Simulation summary

Formula; Space group; Case; Functional; Calculated smallest direct gap [eV]; experiment
BaBi2O6Pd; R3; -; HSE06 hybrid DFT; 2.457; -
ordered Ge0.5Si2.5N4; F-43m; -; r2SCAN meta-GGA; 4.164; -
HgP2; Pna2_1; +1.5% uniaxial strain parallel to [001]; GGA-PBEsol; 1.262; -
Ba2BeN2; I4/mmm; -; GW (G₀W₀@PBE); 1.665; -
ordered Ga0.5Al0.5N; P4/nmm; at 10 gigapascals; SCAN0; 5.115; -
BaBrF; P-6m2; constrained to the BaFI lattice; HSE06 hybrid DFT; 5.516; unstrained BaBrF (P4/nmm): band gap = 8.3 eV (excitation spectrum threshold)
InLaRb2S4; P2/m; -; r2SCAN meta-GGA; 1.684; -
ordered Mg0.75Cd0.25O; P3m1; -; HSE06 hybrid DFT; 2.608; -
Li2Zn2AsP; Cm; -; rev-vdW-DF2; 0.945; -
AsBeCs; P4/nmm; -; DFT-LDA; 0.516; -
ZnInAlSe3Te; P1; -; HSE06 hybrid DFT; 2.144; -
CaCdSe2; R-3m; constrained to the CaMgSe2 lattice; r2SCAN meta-GGA; 2.736; -